Computed values

Calculations on Ra$_3$PoSe$_2$ (space group P-3m1, No. 164) with r2SCAN with spin–orbit coupling yield an E$_g$ (r2SCAN+SOC) of 1.40 eV. With DFT-r2SCAN, we obtain for Y$_7$InS$_5$ (space group Cmcm, No. 63) a V/N of 23.2 Å³/atom. With DFT-r2SCAN, we obtain for LaRhAl$_6$ (space group P4/mmm, No. 123) an elastic shear modulus of 56.7 GPa, a tensile modulus of 141 GPa, a Poisson's ratio of 0.25, a calculated density of 4.35 g/cm^3, an incompressibility K of 93.7 GPa and a universal anisotropic index of 0.03. Calculations on chalcopyrite magnesium silicon arsenide with DFT-r2SCAN yield an E(VB) − E(VB−1) of 0.21 eV. Calculations on ThIr$_2$Si$_2$ (space group P4/nmm, No. 129) with DFT-r2SCAN yield an ε″ (interband, 3 eV) of 15 and an ε″ (interband, 5 eV) of 10. With DFT-r2SCAN, we obtain for La$_{10}$In$_3$Sn$_3$ (space group P-62m, No. 189) a heat of formation of -0.66 eV per atom. With DFT-r2SCAN, we obtain for Pd$_8$PtAl$_2$ (space group C2/m, No. 12) a mean ε2 over 800–2500 nm (interband only, no Drude term) of 53. With DFT-r2SCAN, we obtain for Y$_2$Ni$_2$B$_2$CN (space group P4mm, No. 99) a heat of formation of -0.91 eV per atom. With DFT-r2SCAN, we obtain for CrNiSb$_2$ (space group P-3m1, No. 164) an ε″ (interband, 0.5 eV) of 81, an ε″ (interband, 0.75 eV) of 49, an ε″ (interband, 1 eV) of 29, an ε″ (interband, 1.25 eV) of 25, an ε″ (interband, 1.5 eV) of 24 and an ε″ (interband, 2 eV) of 19. Calculations on FeNi$_7$Rh$_2$ (space group P-1, No. 2) with DFT-r2SCAN yield a worst-axis ρ$_{0λ}$ of 11.7 ×10⁻¹⁶ Ω m² and a spin polarisation of the current of 43 %. Calculations on CaInTe2 (space group P4/mmm) with r2SCAN+rVV10 yield a wavelength of the dip in R(λ) of 400 nm and a reflectivity at the bottom of the spectral dip of 27 %. Calculations on Mg$_2$SnS$_4$ (space group P4$_1$22, No. 91) with DFT-r2SCAN yield a second-order elastic constant C$_{11}$ of 116 GPa, a second-order elastic constant C$_{12}$ of 32.2 GPa, a second-order elastic constant C$_{13}$ of 57.9 GPa, a second-order elastic constant C$_{33}$ of 88.2 GPa, a second-order elastic constant C$_{44}$ of 42.4 GPa and a second-order elastic constant C$_{66}$ of 16.6 GPa. Calculations on Fe$_2$Ni$_5$Ir$_2$ (space group C2/m, No. 12) with DFT-r2SCAN yield an average Bader volume of Fe of 10.1 Å^3, an average Bader volume of Ni of 11.0 Å^3 and an average Bader volume of Ir of 16.0 Å^3. Calculations on CaPd$_3$In$_6$ (space group P2$_1$/m, No. 11) with DFT-r2SCAN yield a principal component of the electric field gradient at the calcium site of 2.15 ×10²¹ V/m², an EFG asymmetry parameter η at the Ca site of 0.20, a Ca quadrupolar coupling magnitude of 2.12 MHz and a highest Ca NQR frequency of 0.453 MHz. Calculations on CaGa$_3$Al (space group I4mm, No. 107) with DFT-r2SCAN yield a shortest Ga–Al bond length of 2.48 Å and a shortest Ca–Ga bond length of 3.28 Å. Calculations on CdBrCl$_2$ (space group P-1, No. 2) with r2SCAN+rVV10 yield a valence band DOS mass of 7.3 m_0, a hole effective density of states (Nv) at room temperature of 4.9e+20 cm^-3 and an E(VB) − E(VB−1) of 0.33 eV. With DFT-r2SCAN, we obtain for TbDyAg2S4 (space group Cmm2) a conduction-band effective mass of 0.51 m_0. With DFT-r2SCAN, we obtain for SrCu$_{12}$ (space group I4/mmm, No. 139) a V/N of 13.4 Å³/atom. With DFT-r2SCAN, we obtain for VIrP (space group Pnma) a conduction-band effective mass of 1.40 m_0. With DFT-r2SCAN, we obtain for yttrium sulphate (Y$_2$(SO$_4$)$_3$) (space group C2/c, No. 15) a computed band-gap energy of 6.11 eV. With DFT-r2SCAN, we obtain for Ba$_3$Zn$_3$Al (space group C2/m, No. 12) an average partial charge on barium by Bader partitioning of 1.05 e, an average partial charge on zinc by Bader partitioning of -1.00 e and an average partial charge on aluminum by Bader partitioning of -0.14 e. Calculations on RbNaCaCl$_4$ (space group Imma, No. 74) with r2SCAN+rVV10 yield an average Bader volume of Rb of 29.3 Å^3, an average Bader volume of Na of 10.3 Å^3, an average Bader volume of Ca of 13.3 Å^3 and an average Bader volume of Cl of 37.9 Å^3. With DFT-r2SCAN, we obtain for TiNb$_3$Ru$_4$ (space group P4/mmm, No. 123) an average partial charge on titanium by Bader partitioning of 1.45 e, an average partial charge on niobium by Bader partitioning of 1.13 e and an average partial charge on ruthenium by Bader partitioning of -1.21 e. With DFT-r2SCAN, we obtain for Sc$_8$CO$_4$N$_3$ (space group R-3m, No. 166) (remark: metallic, and in good metals electrons carry most of the heat) a Pugh's ratio B/G of 1.36, a longitudinal sound velocity of 9.37 km s⁻¹, a transverse sound velocity of 5.71 km s⁻¹, a mean sound velocity v$_m$ of 6.30 km s⁻¹, a T$_D$ of 835 K and a glass limit of κ$_{lat}$ of 2.3 W/m·K. With r2SCAN+rVV10, we obtain for C$_{17}$H$_{12}$N$_2$O$_3$ (space group Cc, No. 9) a conduction-band effective mass of 1.70 m_0. Calculations on Cs2RbOF (space group Cmcm) with r2SCAN+rVV10 yield a conduction-band effective mass of 0.44 m_0. With DFT-r2SCAN, we obtain for ZnGaON (space group P1, No. 1) a heat of formation of -1.06 eV per atom. Calculations on kuznetsovite (Hg$_3$(AsO$_4$)Cl) with DFT-r2SCAN yield a convex hull distance ΔE$_{hull}$ of 0.0 meV atom⁻¹, an atomization energy per atom of 2.75 eV per atom, a calculated density of 8.50 g/cm^3 and a ΔH$_f$ (incl. SOC) of -0.865 eV per atom. With r2SCAN+rVV10, we obtain for NiZrSnS$_3$ (space group Cmcm, No. 63) a CIELAB lightness L* of 72, a CIELAB a* of 2, a CIELAB yellow-blue coordinate b* of 2 and a C*$_{ab}$ of 3. With DFT-r2SCAN, we obtain for TiV$_6$W$_5$ (space group Immm, No. 71) a principal component of the electric field gradient at the titanium site of 0.58 ×10²¹ V/m², an EFG asymmetry parameter η at the Ti site of 0.42, a Ti quadrupolar coupling magnitude of 3.48 MHz and a highest Ti NQR frequency of 0.731 MHz. With DFT-r2SCAN, we obtain for Mg$_2$Pt (space group I4/mcm, No. 140) a heat of formation of -0.74 eV per atom. Experiment gives Mg2Pt (I4/mcm) a formation enthalpy of -196 kJ/mol (at 298 K, by solution calorimetry). With DFT-r2SCAN, we obtain for Y$_2$Fe (space group C2/m, No. 12) a worst-axis ρ$_{0λ}$ of 52.0 ×10⁻¹⁶ Ω m².